Simulation summary

ordered Ga₀.₄Al₀.₆P₀.₄Sb₀.₆ (R3m, #160), at 1.5 gigapascals by PET-OMAD-S (machine-learned potential) (remark: without LO-TO splitting) => top optical phonon 378 cm-1
WZ indium phosphide, uniaxial [112̄0] strain of -2.4%, laterally clamped by HSE06 (remark: without LO-TO splitting) => top optical phonon 345 cm-1; vs expt.: unstrained InP (zinc blende (B3), F-43m): highest zone-centre phonon = 306.9 cm⁻¹ (confocal micro-Raman)
CrGa₂ (P6/mmm, #191) by MACE-MPA-0 (machine-learned potential) (remark: without LO-TO splitting) => top optical phonon 224 cm-1
AlSbAs2 (Cm) by PBEsol (remark: without LO-TO splitting) => top optical phonon 292 cm-1
silicon carbide (P3m1, #156), biaxially strained by +3% in the (112̄0) plane by BEEF-vdW (remark: without LO-TO splitting) => top optical phonon 851 cm-1; vs expt.: unstrained SiC (3-layer polytype, F-43m): highest zone-centre phonon = 795 cm⁻¹ (Raman)
RuIn₃ (P4₂/mnm, #136) by PBEsol (remark: without LO-TO splitting) => top optical phonon 249 cm-1
Na₂Bi₂O₂SSe (P4mm, #99) by r2SCAN+D4 (remark: without LO-TO splitting) => top optical phonon 453 cm-1
ScPtCo₂ (P4/mmm, #123), at 10 gigapascals by PET-OMat-S (machine-learned potential) (remark: doubtful: it relaxed to a cell whose proportions differ from the given one's by over 8%; without LO-TO splitting) => top optical phonon 305 cm-1
ordered In₀.₇₅Al₀.₂₅P₀.₇₅Sb₀.₂₅ (Pmm2, #25) by PBEsol (remark: without LO-TO splitting) => top optical phonon 391 cm-1
Cu3Si2 (C2/m) by PET-OMAD-S (machine-learned potential) (remark: without LO-TO splitting) => top optical phonon 310 cm-1
In₂SnBi₂ (C2/m, #12), biaxially strained by +0.5% in the (100) plane by r2SCAN (remark: without LO-TO splitting) => top optical phonon 112 cm-1
InGa₅Sb₆ (P3m1, #156), biaxially strained by -3% in the (101̄0) plane, cell otherwise fixed by r2SCAN (remark: without LO-TO splitting) => top optical phonon 238 cm-1
ordered Cd₀.₅Zn₀.₅Te (Pmm2, #25) by r2SCAN (remark: without LO-TO splitting) => top optical phonon 188 cm-1
LaCo2B2 (I4/mmm) by PBEsol (remark: without LO-TO splitting) => top optical phonon 613 cm-1
Ir2In2B (Immm), at 4.5 GPa by PBEsol (remark: without LO-TO splitting) => top optical phonon 648 cm-1
NiAs-type titanium monosulfide, -1.2% [11̄00] uniaxial strain by HSE06 (remark: without LO-TO splitting) => top optical phonon 356 cm-1
Sc₃As₂S (Immm, #71), at 15 gigapascals by PBEsol (remark: without LO-TO splitting) => top optical phonon 369 cm-1
CaLa₃ (P6̄m2, #187) by AM05 (remark: without LO-TO splitting) => top optical phonon 126 cm-1
wurtzite ZnTe (P63mc), +3.38% shear strain between [1-100] and [11-20] by PBEsol (remark: without LO-TO splitting) => top optical phonon 185 cm-1; vs expt.: unstrained ZnTe (zinc blende, F-43m): highest zone-centre phonon = 177 cm⁻¹ (single crystal, 300 K, off-resonance Raman)
Pd₂Cl₅F₃ (Cm, #8), biaxially strained by -3.6% in the (001) plane by PBEsol (remark: without LO-TO splitting) => top optical phonon 614 cm-1
ordered Zr₀.₇₅Ti₀.₂₅O₂ (P4̄3m, #215) by r2SCAN (remark: without LO-TO splitting) => top optical phonon 743 cm-1
SrLaAg₂Pb₂ (P3̄m1, #164) by HSE06 (remark: without LO-TO splitting) => top optical phonon 133 cm-1
Ti2Se3 (R-3c), +0.5% biaxial strain in the (0001) plane by r2SCAN (remark: without LO-TO splitting) => top optical phonon 318 cm-1
LaGeNO₂ (Imma, #74) by PBEsol (remark: without LO-TO splitting) => top optical phonon 769 cm-1
ordered PtSe₁.₂Te₀.₈ (P3m1, #156) by rVV10 (remark: without LO-TO splitting) => top optical phonon 189 cm-1
K₂TiNbO₆ (Fm3̄m, #225) by PBEsol (remark: without LO-TO splitting) => top optical phonon 825 cm-1
InCu (P6₃/mmc, #194), at 20 gigapascals by r2SCAN (remark: without LO-TO splitting) => top optical phonon 327 cm-1
YPd₂Al (P6₃/mmc, #194), sheared by +3.38% between the [112̄0] and [11̄00] axes by HSE06 (remark: without LO-TO splitting) => top optical phonon 294 cm-1
Y₂NiZnSi₂ (Pmm2, #25), at 5 gigapascals by PET-OMat-S (machine-learned potential) (remark: doubtful: it relaxed to a cell whose proportions differ from the given one's by over 8%; without LO-TO splitting) => top optical phonon 367 cm-1
Na₂BiInTe₄ (P2/m, #10) by r2SCAN (remark: without LO-TO splitting) => top optical phonon 156 cm-1
IrPS (Pmn2₁, #31) by PET-OMat-S+D3(BJ) (machine-learned potential) (remark: without LO-TO splitting) => top optical phonon 500 cm-1
Pb₄SnS₃Se₂ (Imm2, #44), biaxially strained by -3% in the (100) plane, cell otherwise fixed by r2SCAN (remark: without LO-TO splitting) => top optical phonon 232 cm-1